DFT results

L12 NbRu3 (Pm-3m) was studied in PET-OMat-S (machine-learned potential) (remark: without LO-TO splitting), where its top zone-centre optical mode equals 194 1/cm.
CsRbPdH2 (R3m, #160) was studied in PET-OMat-S (machine-learned potential) (remark: without LO-TO splitting), where its top zone-centre optical mode equals 1668 1/cm.
Within PBEsol, Fr3ScF6 (I4/m, #87) (remark: without LO-TO splitting) is found to have a top zone-centre optical mode of 482 1/cm.
GaAl6Sb7 (I-4m2, #119) was studied in r2SCAN (remark: without LO-TO splitting), where its top zone-centre optical mode equals 342 1/cm.
potassium tellurate(VI) (I4/mmm, #139) was studied in r2SCAN (remark: without LO-TO splitting), where its top zone-centre optical mode equals 728 1/cm.
ScInN2 (R3m, #160) (+1.5% uniaxial strain along [0001]) was studied in PBEsol (remark: without LO-TO splitting), where its top zone-centre optical mode equals 578 1/cm.
MgTlAsCl6 (P312, #149) was studied in r2SCAN (remark: without LO-TO splitting), where its top zone-centre optical mode equals 303 1/cm.
Within PBEsol, MgNi2Ga (P4/mmm, #123) (remark: without LO-TO splitting) is found to have a top zone-centre optical mode of 352 1/cm.
Within MACE-MPA-0 (machine-learned potential), Tl2PdCl3Br (Amm2) (remark: without LO-TO splitting) is found to have a top zone-centre optical mode of 299 1/cm.
MgNbAl4 (F-43m) was studied in HSE06 (remark: without LO-TO splitting), where its top zone-centre optical mode equals 528 1/cm.
wurtzite cadmium monosulfide was studied in r2SCAN (remark: without LO-TO splitting), where its top zone-centre optical mode equals 297 1/cm. Experimentally, CdS (F-43m) has a highest zone-centre phonon of 246 cm⁻¹ (film, 4.1 nm, 100 K, in situ resonant Raman).
Within r2SCAN, KBaAgVSe4 (I-4, #82) (remark: without LO-TO splitting) is found to have a top zone-centre optical mode of 321 1/cm.
Within HSE06, cesium hexafluorobromate(V) (R-3m, #166) (+1.5% biaxial strain in the (11-20) plane) (remark: without LO-TO splitting) is found to have a top zone-centre optical mode of 591 1/cm. In experiments on unstrained CsBrF6 (R-3), the highest zone-centre phonon is 562 cm⁻¹ (powder, Raman).
Within HSE06, cubic double perovskite barium zinc tungstate (remark: without LO-TO splitting) is found to have a top zone-centre optical mode of 838 1/cm. Experimentally, it has a highest zone-centre phonon of 822 cm⁻¹ (powder, Raman).
Within rev-vdW-DF2, BaSn2 (P-3m1, #164) (remark: without LO-TO splitting) is found to have a top zone-centre optical mode of 150 1/cm.
Within SevenNet-l3i5 (machine-learned potential), Ta2Ru3C2N3 (P3m1, #156) (remark: without LO-TO splitting) is found to have a top zone-centre optical mode of 787 1/cm.
Within LDA, Cs2SiH6 (Fm-3m, #225) (remark: without LO-TO splitting) is found to have a top zone-centre optical mode of 1745 1/cm.
Within PBEsol, Cd3ZnS2Te2 (P3m1, #156) (at 4.5 GPa) (remark: without LO-TO splitting) is found to have a top zone-centre optical mode of 332 1/cm.
yttrium orthotantalate (Cmc21, #36) was studied in PBEsol (remark: without LO-TO splitting), where its top zone-centre optical mode equals 887 1/cm. Measurements on YTaO4 (C2/c) find a highest zone-centre phonon of 825 cm⁻¹ (powder, Raman at room temperature).
Within r²SCAN+rVV10, SnPbSeTe (P63mc, #186) (remark: without LO-TO splitting) is found to have a top zone-centre optical mode of 192 1/cm.
Within PBEsol, Mo3IrAgAl3 (P3m1, #156) (remark: without LO-TO splitting) is found to have a top zone-centre optical mode of 341 1/cm.
Within PBEsol, Ga3AlAs2Sb2 (Pmm2) (+1.6% biaxial strain in the (100) plane) (remark: without LO-TO splitting) is found to have a top zone-centre optical mode of 339 1/cm.
Within r2SCAN, red copper oxide (Pn-3m, #224) (+1.5% shear strain between [110] and [001]) (remark: without LO-TO splitting) is found to have a top zone-centre optical mode of 648 1/cm. Experimentally, unstrained Cu2O (Pn-3m) has a highest zone-centre phonon of 637 cm⁻¹ (Γ4- (Γ15-) mode).
TaFeIr2 (I-4m2, #119) was studied in HSE06 (remark: not the ground state; without LO-TO splitting), where its top zone-centre optical mode equals 251 1/cm.
Within PBEsol, Cu2GeS2Se (Imm2, #44) (+1% biaxial strain in the (001) plane) (remark: without LO-TO splitting) is found to have a top zone-centre optical mode of 370 1/cm.
BiSbAlS4I (Cm, #8) was studied in r²SCAN+D3(BJ) (remark: without LO-TO splitting), where its top zone-centre optical mode equals 387 1/cm.
Within HSE06, D1a WNi4 (remark: without LO-TO splitting) is found to have a top zone-centre optical mode of 272 1/cm.
ZrNbCN (P21/m, #11) was studied in PET-OMat-S (machine-learned potential) (remark: without LO-TO splitting), where its top zone-centre optical mode equals 637 1/cm.
NbSi5Mo2Ru4 (I4/mmm) was studied in PBEsol (remark: without LO-TO splitting), where its top zone-centre optical mode equals 373 1/cm.
monocalcium gallate (Fd-3m, #227) was studied in GFN1-xTB (tight binding) (remark: without LO-TO splitting), where its top zone-centre optical mode equals 566 1/cm.
Within PBEsol, Hf2Ta3Pt (R-3m, #166) (remark: without LO-TO splitting) is found to have a top zone-centre optical mode of 250 1/cm.
BeAg2TiS4 (I-42m, #121) (-1% uniaxial strain along [100]) was studied in r2SCAN (remark: without LO-TO splitting), where its top zone-centre optical mode equals 478 1/cm.